Calculated properties

Formula & Symmetry & Functional & Remark & Volume [Å3/atom] & measured \\
\hline
Li3AcAsP & C2/m & HISS & - & 20 & - \\
RbKGeF6 & P3m1 & DFT (PBEsol) & - & 15 & - \\
Ta2O5 & C2/m & hybrid DFT (HSE06) & - & 18 & Ta2O5 (Pmmm): volume 12.73 Å³/atom (diffraction) \\
PbSe & P63/mmc & DFT (r2SCAN) & - & 30 & PbSe (Fm-3m): volume 28.71 Å³/atom (diffraction) \\
BaAuIn3 & I4mm & DFT (r2SCAN) & - & 28 & - \\
NiCu8 & I4/mmm & DFT (PBEsol) & - & 11 & - \\
CsYCdBr6 & P312 & DFT (PBEsol) & - & 40 & - \\
Sc3Zr & P63/mmc & SevenNet-0 (machine-learned potential) & - & 24 & - \\
RbO3 & P21/c & PET-MAD-S 1.6 (machine-learned potential) & - & 17 & - \\
Cu2HfSSe2 & C2/m & DFT (r2SCAN) & - & 20 & - \\
BaIrGaO6 & P312 & DFT (PBEsol) & - & 15 & - \\
Fe2Co2Ni & I4mm & MEAM (force field) & doubtful: the cell isn't fully relaxed & 11 & - \\
YMn3Ga4O12 & Im-3 & SevenNet-0 (machine-learned potential) & not the ground state & 10 & - \\
paratellurite (TeO2) & - & AM05 & - & 15 & volume 14.70 Å³/atom (diffraction) \\
ZnMoO4 & C2/c & MACE-MPA-0 (machine-learned potential) & - & 12 & ZnMoO4 (P-1): volume 14.27 Å³/atom (diffraction) \\
Y6Bi5Te & C2/m & r2SCAN+D3(BJ) & - & 31 & - \\